In3Mn3O12SbTi (P1)
functional: r²SCAN+U
remark: the magnetic order is undecided
magnetic moment: 0.00 μB per atom

RhSn4 (I4_1/acd), (001) slab
functional: DFT-r2SCAN
vacuum work function: 4.45 eV

AuO24P6TaTi2 (R3)
functional: r²SCANh
magnetic moment: 0.00 μB per atom

Zn3Se2S (P3m1)
functional: DD-r²SCANH with spin-orbit coupling
DD-r²SCANH E_g(min. direct) − E_g(fundamental): 0.00 eV

FeGeMn (P-62m), hydrogen interstitial
functional: DFT-r2SCAN
H binding energy (one added atom): -0.19 eV
ΔV_rel(H_i): 2.0 Å3
change in total magnetization of the cell upon insertion of one H atom: -0.80 Bohr magnetons

Hf4AsN4Te (P2/m), (20-1) surface
functional: DFT-r2SCAN
vacuum work function: 4.93 eV

CoMnO2 (Pna21)
functional: r²SCAN+U
volume: 12.6 Å3/atom

ZrW2O8 (zirconium tungstate) (P2_1/m)
functional: r²SCAN+rVV10
ΔE_f: -2.62 eV atom⁻¹

BiRh2Te3 (Pm)
functional: DFT-r2SCAN
ΔE_f: -0.43 eV atom⁻¹

TaTe (P4/nmm)
functional: r²SCAN+rVV10
ΔE_f: -0.14 eV atom⁻¹

GaS3Sc (Cmc2_1)
functional: r²SCAN+rVV10
ΔE_f: -1.50 eV atom⁻¹

C4CoLa3 (C2/m), (100) slab, without spin polarization
functional: r²SCAN+rVV10
vacuum work function: 2.70 eV

Tl3InTiGeO10 (Pm)
functional: DFT-HSE06
volume: 12.2 Å3/atom

LaInO3 (lanthanum indate) (R-3), (01-12) slab
functional: DFT-r2SCAN
γ_surf: 0.87 J m-2

Ta3Ni4Pt2 (I4/mmm)
functional: DFT-r2SCAN
compression modulus: 241 GPa

grossite calcium dialuminate
functional: DFT-r2SCAN
volume: 12.4 Å3/atom
expt.: volume 12.32 Å³/atom (diffraction)